Simulation summary

SevenNet-l3i5 (machine-learned potential) predicts that Nb3W5 (C2) has a bulk modulus of 253 GPa.
r2SCAN meta-GGA predicts that InGa5NPSb4 (Pmm2) has an enthalpy of formation of -0.19 eV per atom.
r2SCAN meta-GGA predicts that HfTi₂ (P6/mmm) has an electrical resistivity at 300 K of 54.9 uOhm cm.
BLYP predicts that NbWSi₂C₄ (P3m1) has an enthalpy of formation of 0.00 eV per atom.
r2SCAN+rVV10 gives D022 WNi₃ a near-Fermi-level density of states (DOS, window half-width ≈ 0.2 eV) of 0.638 states/eV per atom, a mean Fermi velocity ⟨v_F⟩ of 3.283 10⁵ m/s, a polarization-averaged intraband plasma energy of 4.330 eV, an in-plane Drude plasma frequency of 4.970 eV, a ρ × λ (directional average) of 9.850 10⁻¹⁶ Ω m² and a ρ_0λ within the basal plane of 7.548 10⁻¹⁶ Ω m².
r2SCAN meta-GGA predicts that AlPS₃Se (P1) ((001) in-plane biaxial strain of -0.8%) (remark: without LO-TO splitting) has an ω_max(Γ) of 539 1/cm.
r2SCAN meta-GGA gives YScV₂O₈ (I4̄) ((001) in-plane biaxial strain of -0.75%) a V/N of 11.0 Å^3/atom.
HISS gives Pb₂AlTaO₆ (Pmm2) a calculated E_g of 3.31 eV.
r2SCAN meta-GGA predicts that SiSe₂ (silicon diselenide) (I4̄2d) has a V/N of 26.4 Å^3/atom. Experimentally, SiSe2 (Ibam) has a volume of 28.25 Å³/atom (diffraction).
PBEsol+DMFT gives La₃CoSn (Pm3̄m) a largest screened d-shell local moment in the paramagnetic phase of 0.035 μ_B, a largest instantaneous d-shell magnetic moment of 1.362 μ_B and an effective mass enhancement of 1.037.
r2SCAN meta-GGA gives ordered CrTe₁.₅Se₀.₅ (P2₁) an enthalpy of formation of -0.37 eV per atom.
DFT (PBEsol) gives Pt₂SO (Fmmm) a near-Fermi-level density of states (DOS, window half-width ≈ 0.4 eV) of 0.224 states/eV per atom, a modulus of rigidity (Hill average) of 32.69 GPa, a VRH-averaged elastic modulus E of 91.93 GPa, a maximum phonon frequency at Γ (simulation cell) of 537.8 1/cm, a formation energy referenced to the P42/mmc phases of PtS and PtO of 54.62 meV per atom and a Poisson's ratio (Hill) of 0.406.